Benchmark for YBi2O4Br (P4/mmm)

Volume: experiment: 17.10 Å³/atom (diffraction) | calculated: r2SCAN 17.42 Å³/atom; PBE 17.91 Å³/atom; rev-vdW-DF2 17.38 Å³/atom; PET-MAD-S 1.6 (machine-learned potential) 17.41 Å³/atom; MACE-MPA-0+D3(BJ) (machine-learned potential) 17.23 Å³/atom; LDA 16.66 Å³/atom; r²SCAN+rVV10 17.09 Å³/atom; rMS-RPBEl 17.97 Å³/atom; PBEsol 16.97 Å³/atom; MACE-MPA-0 (machine-learned potential) 17.86 Å³/atom
Lattice constant c: experiment: 9.144 Å (diffraction) | calculated: PBE 9.356 Å; PBEsol 9.097 Å; r2SCAN 9.259 Å
Lattice constant a: experiment: 3.868 Å (diffraction) | calculated: PBE 3.913 Å; r2SCAN 3.879 Å; PBEsol 3.863 Å